{"formula": "Nb2CN", "sg": "P3m1", "xc": "PBEsol", "enthalpy of formation [eV per atom]": -0.41}
{"formula": "W6MoN7", "sg": "P-6m2", "xc": "r2SCAN+D3(BJ)-ATM", "enthalpy of formation [eV per atom]": -0.24}
{"formula": "rock-salt ScSb", "sg": "Fm-3m", "xc": "MACE-MPA-0 (machine-learned potential)", "enthalpy of formation [eV per atom]": -0.94, "lab value": "formation enthalpy -224 kJ/mol (298 K, direct synthesis calorimetry)"}
{"formula": "Zr4C3N", "sg": "Pm-3m", "xc": "PBE", "enthalpy of formation [eV per atom]": -1.26}
{"formula": "Zr2Fe", "sg": "I4/mcm", "xc": "r²SCAN", "remark": "doubtful: it includes the strain energy of another functional's geometry", "enthalpy of formation [eV per atom]": 0.04}
{"formula": "CsRb5Au2Ge8", "sg": "Pmm2", "xc": "LDA", "enthalpy of formation [eV per atom]": -0.32}
{"formula": "Ga3AsSb2", "sg": "P3m1", "xc": "PET-OMat-S (machine-learned potential)", "enthalpy of formation [eV per atom]": -0.18}
{"formula": "CoCu", "sg": "P-6m2", "xc": "PW91", "remark": "doubtful: it includes the strain energy of another functional's geometry", "enthalpy of formation [eV per atom]": 0.17}
{"formula": "Pb2Bi2Te5", "sg": "Cm", "xc": "PBEsol", "enthalpy of formation [eV per atom]": -0.22, "lab value": "Pb2Bi2Te5 (P-3m1): formation enthalpy -225 kJ/mol"}
{"formula": "Ag3Cd3Sn2", "sg": "Pmm2", "xc": "PET-OMat-S (machine-learned potential)", "enthalpy of formation [eV per atom]": 0.02}
{"formula": "Fe6CoNiB8", "sg": "C2", "xc": "LDA", "remark": "doubtful: it includes the strain energy of another functional's geometry", "enthalpy of formation [eV per atom]": -0.42}
{"formula": "CaMg9Co2", "sg": "P6/mmm", "xc": "r²SCAN", "remark": "doubtful: it includes the strain energy of another functional's geometry", "enthalpy of formation [eV per atom]": 0.15}
{"formula": "AlGaAs2", "sg": "Cm", "xc": "PET-MAD-S 1.6+D3(BJ) (machine-learned potential)", "enthalpy of formation [eV per atom]": -0.51}
{"formula": "Mo3Se5Te", "sg": "Cm", "case": "sheet, 1 layer", "xc": "rev-vdW-DF2", "enthalpy of formation [eV per atom]": -0.53}
{"formula": "BaLaBi", "sg": "Imm2", "xc": "PBE", "enthalpy of formation [eV per atom]": -0.64}
{"formula": "PbSiGe10", "sg": "P1", "xc": "PET-OMat-S (machine-learned potential)", "enthalpy of formation [eV per atom]": 0.19}